LDA predicts that cuprite-type argentous oxide(111) surface (5.4 Å film) has an electron affinity χ of 5.01 eV.

PBE gives the (0001) surface of Mn3Ge (P63/mmc) (4.2 Å film) a magnetization M of 1.76 μB/atom.

PBE+D3(BJ) gives the (0001) surface of alpha-quartz SiO2 (P3221) (9.1 Å film) an electron affinity χ of 4.20 eV. As measured, SiO2 (amorphous) has an electron affinity of 0.9 eV (298 K).

PBEsol gives Mg_Sn in trigonal ordered Si₀.₅Ge₀.₂₅Sn₀.₂₅ (P3m1) (11.1% Mg) a length of lattice vector a of 3.992 angstrom, a lattice parameter c of 6.843 angstrom, an average nearest-neighbor distance at the 4-coordinate dopant site of 2.542 angstrom and a change in cell volume per atom of -1.152 %.

PBEsol predicts that triclinic Hf₃WO₈ (P1) has a mean atomic volume of 11.1 Å3/atom.

PBEsol predicts that V_Te⁰ in rock-salt lead(II) telluride (Fm-3m) (32-atom cell, Te-rich) (remark: doubtful) has an energy of formation of 2.12 eV.

PBEsol gives an ultrathin sheet of rhombohedral zirconium monobromide (R-3m) (1 layer) (remark: doubtful: it includes the strain energy of another functional's geometry) a formation enthalpy of -1.16 eV atom⁻¹.

HSE06@PBE predicts that a neutral Al-on-Ga antisite in GaAl5N6 (P3m1) (48-atom cell) has a computed maximum bandgap in the neighbourhood of the Fermi energy of 4.313 eV and a computed energy gap between occupied and unoccupied states of 4.313 eV.

PBEsol gives tetragonal NdMn₂Si₂ (I4/mmm) a density of electronic states g(E) within roughly 0.2 eV on either side of the Fermi level of 1.547 states/eV per atom, a spin polarization P close to the Fermi level of 57.15 % and a max. atomic spin moment m_s of 2.855 Bohr magnetons. As measured, NdMn2Si2 (I4/mmm) has an ordered moment of 2.83 μB (for Nd, 1.6 K, neutron diffraction).

PBEsol predicts that Sn_Sb in a sheet of GeBiSbTe₄ (1 in 4) (remark: doubtful) has a vacuum work function of 5.07 eV.

PBE predicts that Si_Ti⁰ in C54 titanium disilicide (36-atom cell, Si-rich) has an energy of formation of 2.58 eV.

LDA gives monoclinic Al₂AsN (Cm) a density of electronic states g(E) within roughly 0.2 eV on either side of the Fermi level of 0.039 states/eV per atom.